- hexagonal close-packed Ir: PBEsol+SOC average DOS within approximately ±0.2 eV of the Fermi level 1.136 states/eV per atom, mean Fermi velocity ⟨v_F⟩ 5.012 10⁵ m/s
- In5Sr (P6/mmm, no. 191), shear strain of +3.38% between the [11-20] and [0001] directions: OFR2 average DOS within approximately ±0.2 eV of the Fermi level 0.489 states/eV per atom, strain energy per atom 1.856 meV per atom, τ 0.645 GPa
- CSe2TaV (P3m1, no. 156): r²SCAN+SOC average DOS within approximately ±0.2 eV of the Fermi level 0.220 states/eV per atom
- AgO4Sr2 (I4/mmm, no. 139): r²SCAN+rVV10 average DOS within approximately ±0.2 eV of the Fermi level 0.091 states/eV per atom
- Ge2SiSn (R3m, no. 160), +1.5% biaxial strain parallel to (0001): DFT (PBEsol) average DOS within approximately ±0.2 eV of the Fermi level 0.055 states/eV per atom, strain energy per atom 4.545 meV per atom, direction-averaged in-plane stress σ_ip (positive for tension) 2.032 GPa
- tetrataenite (FeNi), +0.5% biaxial strain parallel to (110): DFT (LDA) average DOS within approximately ±0.2 eV of the Fermi level 0.601 states/eV per atom, spin polarization P close to the Fermi level -39.37 %, largest local magnetic moment (spin contribution) 2.659 μB, strain energy per atom 0.475 meV per atom, direction-averaged in-plane stress σ_ip (positive for tension) 1.229 GPa; vs experiment: unstrained FeNi (alloy, Fm-3m): ordered moment 2.6 μB (for Fe, neutron diffuse scattering)
- C3Ge5 (Cm, no. 8), +2% biaxial strain parallel to (001), zero out-of-plane strain: DFT (LDA) average DOS within approximately ±0.2 eV of the Fermi level 0.107 states/eV per atom, strain energy per atom 9.855 meV per atom, direction-averaged in-plane stress σ_ip (positive for tension) 5.500 GPa
- GaLaMgZn2 (I-4m2, no. 119): HISS average DOS within approximately ±0.2 eV of the Fermi level 0.421 states/eV per atom
- HfMoS6Ta (P3m1, no. 156): DFT (PBEsol) average DOS within approximately ±0.2 eV of the Fermi level 0.367 states/eV per atom
- Li6InSn (P-6m2), on the lattice of Mg6InSn: DFT (r2SCAN) average DOS within approximately ±0.2 eV of the Fermi level 0.430 states/eV per atom
- PtGe2 (Pnnm), +2% biaxial strain in the (001) plane: r²SCAN+SOC average DOS within approximately ±0.2 eV of the Fermi level 0.349 states/eV per atom
- Ge2La2NSc2 (I4/mmm, no. 139): rSCAN average DOS within approximately ±0.2 eV of the Fermi level 0.806 states/eV per atom